First-principles data

| compound | symmetry | system | method | remark | result | measured |
|---|---|---|---|---|---|---|
| V2Ti3CN4 | R3m | at a pressure of 12 GPa | DFT (PBEsol) | - | dilatation ΔV/V -3.527 % | - |
| Bi2Se2Te | - | sheet, ε_biax = -1.6% in plane | DFT-LDA | - | calculated electronic band gap 1.21 eV | - |
| AlInNSb | Cm | under biaxial strain of +2% in the (010) plane | DFT (PBEsol) | doubtful: the k-mesh, or the interpolation on it, may be too coarse | min. Al–1NN distance 1.846 Å; out-of-plane strain ε⊥ for the (010) orientation -1.378 % | - |
| rock-salt CaTe | Fm-3m | at 0.5 GPa | DFT (PBE) | - | atomic volume 32.2 Å³ per atom | CaTe (Fm-3m) at ambient pressure: volume 31.93 Å³/atom (diffraction) |